* tetragonal LaCaTeSe in P4mm, #99, superlattice, 2/2 stacking: r2SCAN density 5.240 g/cm³, mean distance to the nearest neighbour 3.025 Å, lattice constant a 4.424 Å, lattice constant c 12.49 Å, mean distance from Se to its 6 nearest neighbours 3.085 Å, mean distance from Te to its 6 nearest neighbours 3.169 Å
* AgInS2 in R-3m: PBEsol density 6.215 g/cm³, mean distance to the nearest neighbour 2.661 Å, lattice constant a 3.761 Å, lattice constant c 18.77 Å, mean distance from S to its 6 nearest neighbours 2.676 Å [experiment: a = 3.772, c = 19.349 Å (293 K, synchrotron powder X-ray diffraction); AgInS2 (chalcopyrite, I-42d): density = 5 g/cm³ (low-temperature form)]
* Ir2NiPtCu6 in Pm: PBEsol density 13.68 g/cm³, mean distance to the nearest neighbour 2.541 Å, lattice constant a 4.507 Å, lattice constant b 2.631 Å, lattice constant c 10.53 Å, β of the conventional cell 97.81 °
* Mn2FeCo in Amm2, 1 + 1 superlattice: r2SCAN density 9.164 g/cm³, mean distance to the nearest neighbour 2.335 Å, lattice constant a 3.842 Å, lattice constant b 2.422 Å, lattice constant c 17.50 Å, mean distance from Co to its 11 nearest neighbours 2.407 Å
* tetragonal Ga₃InN₂As₂ in P4̄m2, #115: r2SCAN density 5.979 g/cm³, mean distance to the nearest neighbour 2.202 Å, lattice constant a 3.696 Å, lattice constant c 10.20 Å, mean distance from N to its 4 nearest neighbours 2.068 Å
* TiCrMo2C2N2 in P3m1, 1 + 1 superlattice: PBEsol density 7.529 g/cm³, mean distance to the nearest neighbour 2.101 Å, lattice constant a 2.817 Å, lattice constant c 11.03 Å, mean distance from Cr to its 6 nearest neighbours 2.040 Å, mean distance from Ti to its 6 nearest neighbours 2.156 Å
* monoclinic Zn₂NaCsAsP in Pm, #6, superlattice, 2/2 stacking: HSE06 density 4.229 g/cm³, mean distance to the nearest neighbour 2.767 Å, lattice constant a 8.377 Å, lattice constant b 4.189 Å, lattice constant c 8.786 Å, β of the conventional cell 90.13 °
* hexagonal MoWN₂ (molybdenum tungsten nitride) in P6̄m2, #187, superlattice, 4/4 stacking: r2SCAN density 12.54 g/cm³, mean distance to the nearest neighbour 2.178 Å, lattice constant a 2.863 Å, lattice constant c 22.97 Å, mean distance from W to its 6 nearest neighbours 2.186 Å, mean distance from Mo to its 6 nearest neighbours 2.193 Å